LDA predicts that AlCo3 (Pmmn) has a theoretical E_gap of 0.0 eV.
WC predicts that NbTaC (P2_1/m) (remark: doubtful: it includes the strain energy of another functional's geometry) has a ΔH_f of -0.6 eV per atom.
PBEsol predicts that MgLiRbF4 (P4/mmm) (at 4 GPa) has a volume change of -8.460 %.
HSE06 gives Sc2GaAlO6 (P-6m2) (at 4 GPa) a theoretical E_gap of 5.4 eV.
PET-OMat-S (machine-learned potential) predicts that HfW2N3 (P2/m) has a ΔH_f of -0.5 eV per atom.
r2SCAN gives NiFeSi4 (P4/mmm) a lowest zone-centre optic mode frequency (negative when imaginary) of 186.9 cm^-1.
HSE03 predicts that zinc sulfide (P6_3/mmc) has a theoretical direct band gap of 2.551 eV. In experiments on ZnS (zincblende, F-43m), the band gap is 3.85 eV (19 K, measured value quoted from literature).
HSE06 gives a two-dimensional crystal of gallium selenide (on the lattice of GaTe) a theoretical direct band gap of 1.288 eV.
LDA predicts that antiperovskite PdMn3N (Pm-3m) (remark: not the ground state) has a theoretical E_gap of 0.0 eV.
revTPSS gives Ni3LaB4O12 (R32) (remark: doubtful: it includes the strain energy of another functional's geometry) a ΔH_f of -1.8 eV per atom.
r2SCAN gives Hf (Im-3m) a D(E) averaged from about 0.2 eV below to about 0.2 eV above E_F of 1.870 states/eV per atom.
PBE predicts that ScGeSbTe4 (Cmme) (-0.8% biaxial strain in the (001) plane) has a longest Sc bond length in the first coordination shell of 2.978 Å and an out-of-plane strain ε_⊥ for the (001) orientation of 0.590 %.
PBEsol predicts that NbTaAsP (Imm2) (-1.5% uniaxial strain along [100]) (remark: doubtful: the k-mesh, or the interpolation on it, may be too coarse) has a D(E) averaged from about 0.2 eV below to about 0.2 eV above E_F of 0.166 states/eV per atom and an avg. Fermi velocity v_F of 3.413 10⁵ m/s.
PBEsol gives AlScYN3 (P3m1) a G_VRH of 122.8 GPa, a VRH Young's modulus of 306.5 GPa, a second-order elastic constant C11 of 372.0 GPa, a second-order elastic constant C12 of 131.2 GPa and a second-order elastic constant C13 of 97.92 GPa.
PBEsol gives B1 sodium bromide a mean clamped-ion dielectric constant of 2.942, an orientationally averaged refractive index in the long-wavelength limit of 1.715 and a birefringence n_∥ − n_⊥ relative to the optic axis of 0.000. In experiments on NaBr (Fm-3m), the electronic permittivity is 2.59 and the refractive index is 1.616 (at 2000 nm).
PBEsol gives HfSrCl2 (P-3m1) a D_calc of 6.823 g/cm3, an average nearest-neighbour interatomic distance of 2.785 Å, a lattice parameter a of 3.333 Å, a c lattice constant of 8.525 Å and a mean Cl-site bond distance (CN = 3) of 2.694 Å.